ordered AlP0.5As0.5 (space group P-4m2), biaxially strained by -1% in the (110) plane
functional: r2SCAN0
calculated E_gap: 2.9 eV

YSc2InP (space group P4/mmm)
functional: r2SCAN+D3(BJ)-ATM
volume: 25 A^3/atom

Fr3HBr2 (space group P-3m1)
functional: r2SCAN
εs: 7

Ca4Pd4ZnHg (space group C2/m)
functional: r2SCAN
near-Fermi-level density of states (DOS, window half-width ≈ 0.2 eV): 0.412 states/eV per atom

Ni4Ga3Ge (space group P4/mmm)
functional: r2SCAN
near-Fermi-level density of states (DOS, window half-width ≈ 0.2 eV): 0.388 states/eV per atom
Hill shear modulus: 39.41 GPa
isotropic Young's modulus in the Voigt–Reuss–Hill (VRH) scheme: 109.7 GPa
elastic constant C11: 201.7 GPa
elastic constant C12: 150.7 GPa
elastic constant C13: 153.3 GPa

vacancy-ordered double perovskite Cs2HfBr6 (space group Fm-3m), started as I4/m
functional: LDA
mean high-frequency relative permittivity: 3.405
n_avg (long-wavelength limit, mean over directions): 1.845
ne − no: 0.000

CdTe (cadmium(II) telluride) (space group P42/mnm)
functional: PBEsol
volume: 36 A^3/atom
experimental value: CdTe (F-43m): volume = 34.01 Å³/atom (diffraction)

Ga4AlP3As2 (space group R3m), +3% biaxial strain in the (10-10) plane, other dimensions held
functional: PBEsol
total energy per atom referenced to zero strain: 21.40 meV atom⁻¹
average in-plane normal stress (+ tensile, − compressive): 5.050 GPa

La3Zn2Al (space group P4/mmm)
functional: r2SCAN
E_f: -0.3 eV per atom

Zr3Ga (space group Pm-3n)
functional: SCAN
near-Fermi-level density of states (DOS, window half-width ≈ 0.2 eV): 1.063 states/eV per atom

AgAuS2 (space group C2/m), uniaxially strained by +2% along [100], zero transverse strain
functional: r2SCAN+D3(BJ)
near-Fermi-level density of states (DOS, window half-width ≈ 0.2 eV): 0.088 states/eV per atom
total energy per atom referenced to zero strain: 1.223 meV atom⁻¹
uniaxial stress (+ tensile, − compressive): 0.942 GPa

LaAgInGa2 (space group C2)
functional: r2SCAN
volume: 22 A^3/atom

Zr3PbO8 (space group P-43m)
functional: HSE06
calculated E_gap: 3.9 eV

CsNaTiO3 (space group Cmcm)
functional: PBEsol
E_f: -2.5 eV per atom

SrTiF5 (space group C2/c)
functional: r2SCAN+D3(BJ)
net spin moment: 0.1 μB per atom

Ba3LaO4 (space group C2/m), biaxially strained by -1.5% in the (001) plane
functional: r2SCAN
near-Fermi-level density of states (DOS, window half-width ≈ 0.2 eV): 0.222 states/eV per atom
total energy per atom referenced to zero strain: 4.511 meV atom⁻¹
average in-plane normal stress (+ tensile, − compressive): -2.516 GPa

ScInS3 (space group P21/m), ε_[010] = +1.5%, uniaxial
functional: mBEEF
calculated E_gap: 2.3 eV

V4Rh (space group C2/m)
functional: PBEsol
frequency of the lowest Γ-point optical mode (negative values denote imaginary frequencies): 146.8 1/cm

Cd4ZnS5 (space group I-4m2)
functional: SevenNet-l3i5 (machine-learned potential)
remark: without LO-TO splitting
maximum zone-center phonon frequency (no LO-TO splitting): 282 1/cm

Cr10MnCu (space group C2/m)
functional: AM05
net spin moment: 0.0 μB per atom

Nb3WMo4 (space group P4/mmm)
functional: PBEsol
frequency of the lowest Γ-point optical mode (negative values denote imaginary frequencies): 64.76 1/cm
phonon resistivity ρph perpendicular to c at T = 300 K: 4.333 μΩ·cm
e-ph resistivity at 300 K (I ∥ c): 5.849 μΩ·cm
dimensionless electron–phonon coupling λel-ph: 0.257
electron mean free path at 300 K: 16.50 nm

half-Heusler ZrNiGe (space group F-43m), biaxially strained by -1.5% in the (001) plane
functional: HSE06
calculated E_gap: 0.8 eV

AcSBr (space group P4/nmm)
functional: r2SCANh
calculated E_gap: 4.2 eV

SrO3 (space group Aea2), external pressure of 5 GPa
functional: r2SCAN
remark: without LO-TO splitting
maximum zone-center phonon frequency (no LO-TO splitting): 933 1/cm